Computed values

NbMoN2 (space group P-3m1, trigonal), -2.4% biaxial strain in the (10-10) plane; DFT-PBE; unit cell dimension c 5.623 angstrom; calculated density 8.838 g/cm³; nearest-neighbor distance averaged over all atoms 2.173 angstrom; shortest bond length from Mo to its first coordination sphere 2.164 angstrom; largest Mo–ligand distance in the first coordination shell 2.173 angstrom; strain component in the direction normal to (10-10) 2.113 %
perovskite yttrium scandate, +4.5% biaxial strain in the (001) plane; MS2; hole effective mass m_h* harmonically averaged over directions 1.169 m0
LaTaN2O (space group Fmmm, orthorhombic); DFT-PBEsol; mean atomic volume 12.9 A^3/atom
Ag2Mn2B2O7 (space group P-31c); PBE+U; ΔH_f -1.77 eV atom⁻¹
Zr3TiO8 (space group I-42m), +2% biaxial strain in the (110) plane, other dimensions held; DFT-PBEsol; nearest-neighbor distance averaged over all atoms 1.988 angstrom; shortest bond length from O to its first coordination sphere 1.851 angstrom; largest O–ligand distance in the first coordination shell 2.254 angstrom
zinc blende gallium nitride (space group F-43m, cubic); PET-MAD-S 1.6 (machine-learned potential); mean atomic volume 11.4 A^3/atom [lab value: GaN (P63mc): volume = 11.52 Å³/atom (diffraction)]
BiSbTe3 (space group R3m); DFT-HSE06; computed smallest valence-to-conduction band gap at the same k-point 0.323 eV
HfWSiPd (space group Pmmm, orthorhombic), on the lattice of HfWSiGe; DFT-PBE (remark: without LO-TO splitting); highest phonon wavenumber at q = 0 (without LO–TO splitting) 295 1/cm
cubic lanthanum aluminate (space group Pm-3m, cubic), -1% biaxial strain in the (001) plane; DFT-PBE; calculated density 6.491 g/cm³; nearest-neighbor distance averaged over all atoms 2.050 angstrom; shortest bond length from Al to its first coordination sphere 1.887 angstrom; largest Al–ligand distance in the first coordination shell 1.921 angstrom; strain component in the direction normal to (001) 0.766 % [lab value: unstrained LaAlO3 (pseudocubic perovskite, R-3c): density = 6.51 g/cm³ (single crystal, 298 K)]
CaHgFe4O8 (space group R3m); rSCAN; computed electronic band gap 0.00 eV
CdAlTlTe4 (space group I-4), on the lattice of CdAlInTe4; LAK; electron effective mass m* 0.36 m0
MgZnO2 (space group P3m1, trigonal), +0.5% biaxial strain in the (0001) plane; DFT-PBEsol; strain component in the direction normal to (0001) -0.580 %
orthorhombic osmium diboride, at 4 GPa; SCAN; electronic density of states near the Fermi level (within about 0.2 eV) 0.179 states/eV per atom
ZrTiSi4 (space group F222, orthorhombic), +0.8% biaxial strain in the (001) plane; DFT-PBE (remark: doubtful); ΔE vs. the undeformed cell 1.627 meV/atom
TiSSe, two-dimensional structure, +3% biaxial strain in its plane; DFT-PBEsol; nearest-neighbor distance averaged over all atoms 2.463 angstrom; thickness excluding van der Waals radii 2.886 angstrom; shortest bond length from S to its first coordination sphere 2.407 angstrom; largest S–ligand distance in the first coordination shell 2.407 angstrom
ScGa2AlN4 (space group Pm, monoclinic); DFT-PBEsol (remark: doubtful); hole effective mass m_h* harmonically averaged over directions 0.588 m0
orthorhombic tridymite (silica) (space group C2221, orthorhombic), +0.75% uniaxial strain along [100]; PBEsol+D3; ΔE vs. the undeformed cell 0.141 meV/atom; longitudinal stress in uniaxial tension (+) or compression (−) 0.360 GPa
MoV3O8 (space group Cm, monoclinic); vdW-DF-C09; mean atomic volume 11.3 A^3/atom
BiScAl2O6 (space group I-42m, tetragonal), at 2 GPa; DFT-PBEsol; relative volume change -0.958 %
NiCuAl2 (space group P4/mmm, tetragonal), -2% biaxial strain in the (001) plane; DFT-PBE (remark: without LO-TO splitting); highest phonon wavenumber at q = 0 (without LO–TO splitting) 331 1/cm
Al5GaP6 (space group P31m, trigonal), -1.6% biaxial strain in the (0001) plane; DFT-PBE; lowest optical-branch frequency at the BZ center (negative for an imaginary mode) 96.19 1/cm
WMoTe4 (space group P-3m1, trigonal); HSE06@PBE; computed electronic band gap 1.11 eV
t-hafnium oxide; DFT (LDA); mean atomic volume 10.5 A^3/atom [lab value: HfO2 (P21/c): volume = 11.53 Å³/atom (diffraction)]
W2AlN3 (space group P3m1, trigonal); PET-OMAD-S (machine-learned potential); Voigt–Reuss–Hill shear modulus 68.01 GPa; aggregate Young's modulus Y (VRH) 187.4 GPa; elastic tensor component C11 316.9 GPa; elastic tensor component C12 195.4 GPa; elastic tensor component C13 198.0 GPa; elastic tensor component C33 544.2 GPa